crystal & symmetry & system & method & remark & result & measured \\
\hline
ZnLiSb(11-20) slab & P6_3mc, no. 186 & 4.3 Å film & DFT (PBEsol) & - & valence band maximum below the vacuum level 4.29 eV & - \\
Ca4In2N & I41/amd & - & DFT-LDA & - & DOS near E_F (about ±0.4 eV) 0.310 states/eV per atom & - \\
SbBr3 & C2/m, no. 12 & - & LDA (VWN) & - & calculated lowest direct bandgap 2.074 eV & - \\
RuCu2Al6 & P-3m1 & neutral Ru vacancy, 36-atom cell & r2SCAN meta-GGA & - & DOS near E_F (about ±0.4 eV) 0.343 states/eV per atom & - \\
ordered Ga0.2Al0.8As(100) slab & Imm2, no. 44 & 6.0 Å film & DFT (PBE) & doubtful: it includes the strain energy of another functional's geometry & specific surface energy 0.73 J/m2 & - \\
InAu(110) slab & P4/mmm, no. 123 & 10.4 Å film & revPBE+D3(BJ) & doubtful: it includes the strain energy of another functional's geometry & specific surface energy 0.96 J/m2 & - \\
KFe2As2 & I4/mmm & - & DFT (PBEsol) & - & total magnetic moment per atom 0.30 μB per atom & - \\
WLi4O4 & I4/m, no. 87 & - & DFT (PBEsol) & - & V/N 10.2 Å³ per atom & - \\
ZnSiN2(11-20) slab & R3m, no. 160 & 4.6 Å film & DFT (PBE) & - & electron affinity (EA) 4.52 eV & - \\
AuAgSSe & R3m, no. 160 & - & PET-OMat-S (machine-learned potential) & - & elastic constant C11 71.83 GPa; elastic constant C12 53.33 GPa; elastic constant C13 44.20 GPa; elastic constant C33 79.37 GPa; elastic constant C44 4.66 GPa & - \\
NiPtV(010) slab & Imm2, no. 44 & 7.3 Å film & DFT (PBE) & - & avg. NN distance r_NN 2.509 Å; film thickness (nucleus to nucleus) 5.522 Å; shortest interatomic distance 2.479 Å & - \\
MnP-type PtSi & - & Zn_Pt, 6.25% Zn & DFT-LDA & - & DOS near E_F (about ±0.4 eV) 0.259 states/eV per atom & - \\
NiCoSi(100) slab & Pnma, no. 62 & 9.8 Å film & DFT (PBE) & - & DOS near E_F (about ±0.2 eV) 1.000 states/eV per atom & - \\
NaSb & P21/c & (001) surface, 11.0 Å film & r2SCAN meta-GGA & - & calculated lowest direct bandgap 1.200 eV & bulk NaSb (monoclinic, P21/c): band gap 0.8 eV (approximate) \\
AlScCu2O4 & P2/m, no. 10 & - & r2SCAN meta-GGA & - & calculated width of the largest electronic gap close to E_F 2.367 eV; calculated E_LUMO − E_HOMO 2.367 eV & - \\
WGeSi(100) slab & I4mm, no. 107 & 6.5 Å film & r2SCAN meta-GGA & - & specific surface energy 2.49 J/m2 & - \\
spinel In2CdO4 & - & Pb_In, 1 in 8 & DFT (PBE) & - & unit-cell parameter a 9.395 Å; mean distance between the dopant and its 6 nearest neighbours 2.294 Å; relative change in volume per atom 2.045 % & - \\
CdNiCoGe(110) slab & P4mm, no. 99 & 8.0 Å film & MACE-MPA-0 (machine-learned potential) & - & specific surface energy 0.96 J/m2 & - \\
Ge3Si2C & Imm2, no. 44 & V_C^{×}, 30-atom cell & DFT (PBEsol) & - & mean radial shift ⟨Δr⟩ of the defect's first neighbours (negative if inward) -0.031 Å; largest displacement of a host atom 0.352 Å & - \\
CoS2 & Pa-3, no. 205 & V_Co^{×}, 24-atom cell & DFT (PBEsol) & doubtful & net magnetic moment of the simulation cell (spin only) 3.192 μ_B & - \\
AlIn5P4As2 & Cm, no. 8 & - & DFT (PBE) & - & calculated width of the largest electronic gap close to E_F 0.481 eV; calculated E_LUMO − E_HOMO 0.481 eV & - \\
InAu3 & - & film, in (100) orientation,, about 7 Å thick, with Co for the outermost Au & DFT-LDA & - & total magnetic moment per atom 0.86 μB per atom & - \\
Zn3MgCd4Te8 & I-4m2, no. 119 & - & RPBE & - & E_f -0.50 eV per atom & - \\
1T-HfSe2 & P-3m1, no. 164 & atomically thin sheet, 1 layer & LAK & - & calculated lowest direct bandgap 1.975 eV & bulk HfSe2 (1T, P-3m1): smallest direct gap 2.02 eV (reflectivity) \\